DFT results

We ran DD-r²SCANH on a neutral F vacancy in FeVP2O8F2 (P-1) (28-atom cell) and found that its calculated E_LUMO − E_HOMO is 2.248 eV, its total spin magnetic moment of the cell is 11 μB and its largest local magnetic moment (spin contribution) is 4.320 μB.

When Hf substituting for V in VRu2Zn (P4/mmm) (12.5% Hf) is calculated with r2SCAN, the D(E) averaged from about 0.4 eV below to about 0.4 eV above EF is 0.692 states/eV per atom.

We ran HSE06 on a neutral Sb vacancy (site 1 of 3) in Sr2MgIr3Sb4 (P-4m2) (30-atom cell, from the pure elements) (remark: doubtful: it includes the strain energy of another functional's geometry) and found that its defect formation enthalpy ΔHf is 2.87 eV.

We ran r2SCAN on substitutional lead on the tin site (site 1 of 2) in Mg2Sn5 (P4/mbm, #127) (10% Pb) (remark: doubtful) and found that its D(E) averaged from about 0.4 eV below to about 0.4 eV above EF is 0.419 states/eV per atom.

When Nb4VRu (P4/mmm, #123) is calculated with PET-OMat-S (machine-learned potential), the bulk modulus B0 is 191 GPa.

When the (010) surface of Au3In2Sn (P21/m, #11) (5.8 Å film) is calculated with MS-B86bl, the calculated VBM–CBM gap is 0.00 eV.

Experiment gives bulk Pt (Fm-3m) a band gap of 0 eV (a metal, no gap). When the (311) surface of platinum (Fm-3m, #225) (5.9 Å film) is calculated with HSE06, the calculated VBM–CBM gap is 0.00 eV.

We ran HSE06 on CaIrCoSi2 (I-4m2) and found that its D(E) averaged from about 0.2 eV below to about 0.2 eV above EF is 0.234 states/eV per atom.

We ran HSE06 on UIrSn (P-62m) and found that its D(E) averaged from about 0.4 eV below to about 0.4 eV above EF is 0.275 states/eV per atom, its spin polarization P close to the Fermi level is 32.62 % and its largest local magnetic moment (spin contribution) is 1.995 μB.

When substitutional lead on the molybdenum site (6-fold site) in Mo5Ge3 (C2/c, #15) (1 in 20) is calculated with r²SCAN+SOC, the D(E) averaged from about 0.4 eV below to about 0.4 eV above EF is 0.669 states/eV per atom.

When a (100) film of YFe4Ge2 (about 7 Å thick, with Si for the outermost Ge) is calculated with r2SCAN (remark: doubtful), the work function is 4.51 eV.

We ran WC on Cs2MnCl4Br2 (I4/mmm, #139) and found that its calculated VBM–CBM gap is 0.85 eV.